Simulation summary

DFT (r2SCAN) gives TaNbC (P31m) a calculated bandgap energy of 0.00 eV.

hybrid DFT (HSE06) predicts that ordered NbAs₁.₅P₀.₅ (Cm) has a calculated bandgap energy of 0.00 eV.

In experiments on ZrS2 (phase not stated), the band gap is 1.7 eV (bulk). PBE+D3(BJ) predicts that ZrS2 (P63mc) has a calculated bandgap energy of 0.80 eV.

HSE06@PBE gives In3AlO6 (Cm) a calculated bandgap energy of 2.65 eV.

PBE+D3(BJ) gives a sheet of TaReS₄ (Pm) (3 layers thick) a calculated bandgap energy of 0.71 eV.

DFT (PBEsol) predicts that ZnGaAlO₄ (Imma) has a calculated bandgap energy of 3.17 eV.

Experimentally, GaSe (P63mc) has a band gap of 3.5 eV (film, 1 layer, 77 K, scanning tunnelling spectroscopy). HSE06@PBE gives a sheet of delta-GaSe (P6₃mc) (1L nanosheet) a calculated bandgap energy of 2.91 eV.

As measured, bulk Cu2O (cuprite, Pn-3m) has a band gap of 2.17 eV. DFT (PBEsol) predicts that the (111) surface of Cu2O (Pn-3m) (7.3 Å film) has a calculated bandgap energy of 0.59 eV.

DFT (PBEsol) gives the (11-20) face of ordered Ba₀.₅Sr₀.₅F₂ (R-3m) (t_film = 4.3 Å) (remark: doubtful) a calculated bandgap energy of 6.75 eV.

DFT (r2SCAN) gives CaC₂ (I4/mmm) a calculated bandgap energy of 1.66 eV.

HSE03 predicts that a sheet of Sn₂ZnO₃ (P2₁/m) (2 layers thick) has a calculated bandgap energy of 2.16 eV.

B3LYP predicts that Ge2N2O (Imm2) has a calculated bandgap energy of 4.20 eV.

As measured, CdTe (wurtzite, P63mc) has a band gap of 1.53 eV (nanostructure, micro-photoluminescence). HSE06@PBE predicts that wurtzite CdTe has a calculated bandgap energy of 1.29 eV.

AM05 predicts that the (010) face of MgSnO₂ (P2₁/m) (t_film = 5.3 Å) has a calculated bandgap energy of 1.45 eV.

PBE0@PBE gives the (001) face of ordered Mg₀.₆Zn₀.₄O (Immm) (t_film = 15.0 Å) a calculated bandgap energy of 3.77 eV.

GW (G0W0@PBE) predicts that ordered AlAs₀.₇₅P₀.₂₅ (P-43m) has a calculated bandgap energy of 1.91 eV.